HSE06@PBE gives rhombohedral Na₂NbBiO₆ (space group R3̄) a calculated bandgap energy of 2.70 eV.
DFT (r2SCAN) gives tetragonal Sr₂AlNbO₆ (space group P4/mmm) (-1% biaxial strain in the (100) plane) (remark: doubtful) a m_e* of 0.43 m_e.
DFT (PBE) gives hexagonal HfVB₂ (space group P6₃/mmc) a highest spin magnetic moment among all atomic sites of 0.000 μB.
HSE06@PBE predicts that rhombohedral YOF (started as C2/m) has a calculated bandgap energy of 6.79 eV. Experimentally, it has a band gap of 7.2 eV (powder).
LAK gives tetragonal NbZrO₄ (space group P4̄m2) a density of states within about 0.2 eV of the Fermi energy of 0.657 states/eV per atom.
PET-OMat-S (machine-learned potential) gives trigonal Cs₄Au₆S₅ (space group P31m) a formation energy per atom of -0.73 eV atom⁻¹.
DFT (PBE) predicts that Ba2BiTaO6 (space group R-3) (-2% biaxial strain in the (0001) plane) has a reciprocal of the direction-averaged inverse hole effective mass of 0.404 m_e, an E_strained − E_unstrained of 8.975 meV atom⁻¹ and an average of the two in-plane principal stresses (tension taken as positive) of -4.238 GPa.
MACE-MPA-0 (machine-learned potential) predicts that orthorhombic ZrVMn (space group Imma) (+1.5% uniaxial strain along [010], other dimensions held) has an E_strained − E_unstrained of 2.898 meV atom⁻¹ and a uniaxial stress σ (positive in tension) of 3.959 GPa.
DFT (PBE) predicts that monoclinic CrFeAlSb (space group P2₁) (+2% uniaxial strain along [001]) (remark: doubtful: the average over energy may be far from the value at the Fermi level itself, and can even change the other way) has a density of states within about 0.2 eV of the Fermi energy of 0.565 states/eV per atom and a spin polarisation near the Fermi level of -36.66 %.
DFT (r2SCAN) gives hexagonal PbGe₂C (space group P6̄m2) a formation energy per atom of 0.63 eV atom⁻¹.
PBE+D3(BJ) predicts that BiSbSTe2 (space group R3m) (+1% biaxial strain in the (0001) plane) has a reciprocal of the direction-averaged inverse hole effective mass of 0.152 m_e, an E_strained − E_unstrained of 1.346 meV atom⁻¹ and an average of the two in-plane principal stresses (tension taken as positive) of 0.732 GPa.
DFT (PBEsol) predicts that cubic PbHfO₃ (started as Pmmm) has a calculated bandgap energy of 2.39 eV. Measurements on PbHfO3 (perovskite, Pbam) find a band gap of 3.4 eV (optical measurement).
r²SCAN0 gives orthorhombic Sr₂CaF₆ (space group Immm) (+1.2% biaxial strain in the (001) plane) a calculated bandgap energy of 10.20 eV.
PET-OMat-S (machine-learned potential) predicts that monoclinic Zr₃Ge₂SiN₈ (space group Pm) has a formation energy per atom of -0.86 eV atom⁻¹.
WC predicts that an ultrathin sheet of HfO₂ has a m_e* of 1.40 m_e.
DFT (PBEsol) predicts that orthorhombic Tl₆SiGeF₁₄ (space group Cmmm) (+1.2% biaxial strain in the (100) plane) (remark: doubtful) has a reciprocal of the direction-averaged inverse hole effective mass of 1.167 m_e.